Calculated properties

## Be1 Ga2 O4 [I-42d], temperature: 300
Boltzmann equation in r2SCAN results
directionally averaged lattice thermal conductivity κL at 300 K from the r2SCAN phonon BTE: 24.95 W/m·K
lattice thermal conductivity along the least conductive direction at 300 K (r2SCAN): 24.2 W/m·K
κL,max/κL,min at 300 K (r2SCAN, BTE): 1.09
⟨Γ/ω⟩ (phonon BTE, r2SCAN, 300 K): 0.62 %
relative coherence contribution to the lattice thermal conductivity at 300 K (BTE, r2SCAN): 1.48 %

## calcite-type AlBO3, temperature: 300
Boltzmann equation in r2SCAN results
directionally averaged lattice thermal conductivity κL at 300 K from the r2SCAN phonon BTE: 44.35 W/m·K
lowest directional κL at 300 K (r2SCAN, phonon BTE): 42.60 W/m·K
κL,max/κL,min at 300 K (r2SCAN, BTE): 1.06
⟨Γ/ω⟩ (phonon BTE, r2SCAN, 300 K): 0.55 %
relative coherence contribution to the lattice thermal conductivity at 300 K (BTE, r2SCAN): 1.03 %

## Ge3 Li2 N4 O4 Zn3 [P-4], temperature: 300
Boltzmann equation in r2SCAN results
directionally averaged lattice thermal conductivity κL at 300 K from the r2SCAN phonon BTE: 22.80 W/m·K
lattice thermal conductivity along the least conductive direction at 300 K (r2SCAN): 9.47 W/m·K
maximum-to-minimum directional phonon thermal conductivity ratio at 300 K from the r²SCAN functional: 3.1
average frequency-normalised phonon broadening at 300 K at the r2SCAN level: 0.7 %
relative coherence contribution to the lattice thermal conductivity at 300 K (BTE, r2SCAN): 0.88 %

## Ce1 S6 Ta3 [P6322], temperature: 300
Boltzmann equation in r2SCAN results
remark: without scattering by spins
directionally averaged lattice thermal conductivity κL at 300 K from the r2SCAN phonon BTE: 10.97 W/m·K
lattice thermal conductivity along the least conductive direction at 300 K (r2SCAN): 4.31 W/m·K
maximum-to-minimum directional phonon thermal conductivity ratio at 300 K from the r²SCAN functional: 3.3

## Be3 Se4 Zn1 [Pmn21], temperature: 300
Boltzmann equation in r2SCAN+rVV10 results
directionally averaged lattice thermal conductivity κL at 300 K from the r2SCAN phonon BTE: 23.69 W/m·K
lattice thermal conductivity along the least conductive direction at 300 K (dispersion-corrected r2SCAN): 22 W/m·K
κL,max/κL,min at 300 K (r2SCAN, BTE): 1.18
⟨Γ/ω⟩ (phonon BTE, r2SCAN, 300 K): 0.47 %
relative coherence contribution to the lattice thermal conductivity at 300 K (BTE, r2SCAN): 0.47 %

## Al1 Nb1 O4 [I41md], temperature: 300
Boltzmann equation in r2SCAN results
directionally averaged lattice thermal conductivity κL at 300 K from the r2SCAN phonon BTE: 6.64 W/m·K
lattice thermal conductivity along the least conductive direction at 300 K (r2SCAN): 5.50 W/m·K
κL,max/κL,min at 300 K (r2SCAN, BTE): 1.30
⟨Γ/ω⟩ (phonon BTE, r2SCAN, 300 K): 3.29 %
relative coherence contribution to the lattice thermal conductivity at 300 K (BTE, r2SCAN): 10.12 %
measured: Al1 Nb1 O4 (C2/m): thermal conductivity = 2 W/(m K) (polycrystal, 90.6% dense, 298 K, laser flash with DSC heat capacity)

## half-Heusler TiNiSn [F-43m]
Boltzmann equation in r2SCAN results
directionally averaged lattice thermal conductivity κL at 300 K from the r2SCAN phonon BTE: 17.70 W/m·K
lowest directional κL at 300 K (r2SCAN, phonon BTE): 17.70 W/m·K
κL,max/κL,min at 300 K (r2SCAN, BTE): 1.00
⟨Γ/ω⟩ (phonon BTE, r2SCAN, 300 K): 0.57 %
relative coherence contribution to the lattice thermal conductivity at 300 K (BTE, r2SCAN): 0.48 %
measured: thermal conductivity = 9 W/(m K) (half-Heusler, 298 K, total, approximate)

## Br4 Cd1 Zn1 [I41cd], temperature: 300
Boltzmann equation in r2SCAN results
directionally averaged lattice thermal conductivity κL at 300 K from the r2SCAN phonon BTE: 0.21 W/m·K
lowest directional κL at 300 K (r2SCAN, phonon BTE): 0.19 W/m·K
κL,max/κL,min at 300 K (r2SCAN, BTE): 1.41
average frequency-normalised phonon broadening at 300 K at the r2SCAN level: 6.1 %
proportion of the phonon thermal conductivity due to interband tunnelling at 300 K in r2SCAN: 57 %